Computed values

SrAu [Pnma, #62] by r²SCAN -> electronic density of states at the Fermi level N(E$_F$) 0.48 per eV per atom
C$_8$H$_{14}$INO$_2$Si [P2$_1$, #4] by r2SCAN+rVV10 -> first-neighbor distance r(H–C) 1.09 angstrom, first-neighbor distance r(C–O) 1.20 angstrom, first-neighbor distance r(N–C) 1.33 angstrom, first-neighbor distance r(Si–O) 1.80 angstrom, first-neighbor distance r(H–I) 2.95 angstrom
rhombohedral ErCo12B6 [R-3m, rhombohedral] by r²SCAN -> formation enthalpy -0.25 eV/atom
SrPt(PO$_4$)$_2$ [C2/c, #15] by r²SCAN -> linear pressure coefficient of E$_g$ 21.2 meV/GPa, theoretical derivative of the band gap with respect to ln V -1.56 eV, theoretical volume deformation potential of the minimum direct band gap -1.87 eV, bulk modulus 73.6 GPa
IrCu$_2$Al$_4$ [Cmmm, #65] by r²SCAN -> absorption cross section per unit volume of a small sphere in water from 400 to 700 nm 11 μm²/μm³, absorption cross section per unit volume of a small sphere in water from 700 to 1350 nm 7.3 μm²/μm³
Cu$_2$AlTeSe$_2$ [Cmc2$_1$, #36] by r²SCAN -> first-neighbor distance r(Cu–Se) 2.38 angstrom, first-neighbor distance r(Al–Se) 2.40 angstrom, first-neighbor distance r(Cu–Te) 2.59 angstrom
Fe$_6$CoGe [R$\bar{3}$m, #166] by r²SCAN -> average partial charge on iron by Bader partitioning 0.11 e, average partial charge on cobalt by Bader partitioning -0.23 e, average partial charge on germanium by Bader partitioning -0.40 e
Zr$_3$TaC$_4$ [Cmmm, #65] by r²SCAN -> electric field gradient V$_{zz}$ at Ta -5.09 ×10²¹ V/m², asymmetry parameter of the electric field gradient at Ta 0.93, magnitude of C$_Q$(Ta) 390 MHz, Ta NQR frequency ν$_{NQR}$ (highest line) 75.8 MHz
Hf$_4$CuInN$_2$ [P$\bar{6}$m2, #187] by r²SCAN -> ρλ along the worst axis 47.1 ×10⁻¹⁶ Ω m²
Sr$_2$EuTeO$_6$ [P2$_1$/c, #14] by r²SCAN -> atomic volume 14.8 Å3/atom
MgFeGa [P4/nmm, #129] by r²SCAN -> number of electrons in occupied 3d states per Fe atom 6.8, centre of gravity of the occupied Fe 3d states with respect to the Fermi energy -2.53 eV, number of electrons in occupied 4s states per Ga atom 1.5, centre of gravity of the occupied Ga 4s states with respect to the Fermi energy -6.71 eV, number of electrons in occupied 4p states per Ga atom 3.1, centre of gravity of the occupied Ga 4p states with respect to the Fermi energy -2.72 eV
Mg$_2$ScWO$_6$ [P1, #1] by r2SCAN+U shifted to the HSE06 gap -> refractive index extrapolated to infinite wavelength 2.10, electronic part of the relative permittivity (ε$_{el}$) 4.42, n at 589 nm 2.12, long-wavelength birefringence 0.047, 589 nm birefringence 0.100, absorption threshold for vertical transitions at α = 1 μm⁻¹ 1.83 eV
C$_3$H$_{20}$Cl$_2$N$_2$O$_5$Pt [P$\bar{1}$, #2] by r2SCAN+rVV10 -> atomic volume 9.2 Å3/atom; vs measured: volume 9.32 Å³/atom (150 K, diffraction)
FrNaHgTe$_2$ [Cmme, #67] by r2SCAN+rVV10 -> first-neighbor distance r(Hg–Te) 2.63 angstrom, first-neighbor distance r(Na–Te) 3.11 angstrom, first-neighbor distance r(Fr–Te) 4.01 angstrom
CsTl4Cl5 [Immm] by r2SCAN+rVV10 -> effective hole mass parallel to b 0.58 m_e, m$_h$* (∥ a) 0.66 m_e, hole effective mass along [001] 7.4 m_e
Zr$_3$Ru$_4$Al [R$\bar{3}$m, #166] by r²SCAN -> electronic density of states at the Fermi level N(E$_F$) 0.38 per eV per atom
Sr$_2$MgZn$_4$Si$_3$ [P$\bar{4}$m2, #115] by r²SCAN -> G 48.5 GPa, Young's modulus E 116 GPa, lateral contraction ratio ν 0.20, theoretical density 4.59 g/cm3, bulk modulus 64.7 GPa, universal anisotropy index A^U 0.03
C$_{10}$H$_{18}$BF$_3$NO$_3$PS [P$\bar{1}$, #2] by r2SCAN+rVV10 -> number of electrons in occupied 2p states per C atom 3.0, normalized first moment of the occupied C 2p projected density of states about the VBM -4.64 eV, number of electrons in occupied 1s states per H atom 0.6, normalized first moment of the occupied H 1s projected density of states about the VBM -4.96 eV, number of electrons in occupied 2p states per B atom 2.0, normalized first moment of the occupied B 2p projected density of states about the VBM -3.49 eV
MgPtBi [F$\bar{4}$3m, #216] by r²SCAN -> number of electrons in occupied 5d states per Pt atom 9.3, centre of gravity of the occupied Pt 5d states with respect to the Fermi energy -3.29 eV, number of electrons in occupied 6s states per Bi atom 1.8, centre of gravity of the occupied Bi 6s states with respect to the Fermi energy -11.24 eV, number of electrons in occupied 6p states per Bi atom 3.7, centre of gravity of the occupied Bi 6p states with respect to the Fermi energy -3.37 eV
Sr$_2$ZnSbP [Cmc2$_1$, #36], Mössbauer signal from 121Sb nuclei by r2SCAN+rVV10 -> isomeric shift of Sb referred to InSb 1.29 mm/s, signed quadrupole coupling constant (QCC) of Sb 3.88 mm/s, electric field gradient V$_{zz}$ at Sb -8.85 ×10²¹ V/m², asymmetry parameter of the electric field gradient at Sb 0.68
Fe$_3$Ir$_4$Al$_8$ [Pm$\bar{3}$m, #221] by r²SCAN -> first-neighbor distance r(Ir–Al) 2.52 angstrom, first-neighbor distance r(Fe–Al) 2.53 angstrom
Y$_2$PtAg$_3$ [Pmm2, #25] by r²SCAN -> absorption cross section per unit volume of a small sphere in water from 400 to 700 nm 30 μm²/μm³, absorption cross section per unit volume of a small sphere in water from 700 to 1350 nm 4.7 μm²/μm³
La$_4$ZnGe$_3$ [Pmm2, #25] by r²SCAN -> first-neighbor distance r(Zn–Ge) 2.62 angstrom, shortest Ge–Ge distance 2.69 angstrom, first-neighbor distance r(La–Ge) 3.18 angstrom, first-neighbor distance r(La–Zn) 3.21 angstrom
AgPdV$_2$S$_4$ [P$\bar{3}$m1, #164] by r²SCAN -> number of electrons in occupied 4d states per Ag atom 9.8, centre of gravity of the occupied Ag 4d states with respect to the Fermi energy -4.85 eV, number of electrons in occupied 4d states per Pd atom 9.1, centre of gravity of the occupied Pd 4d states with respect to the Fermi energy -2.23 eV, number of electrons in occupied 3d states per V atom 3.9, centre of gravity of the occupied V 3d states with respect to the Fermi energy -2.37 eV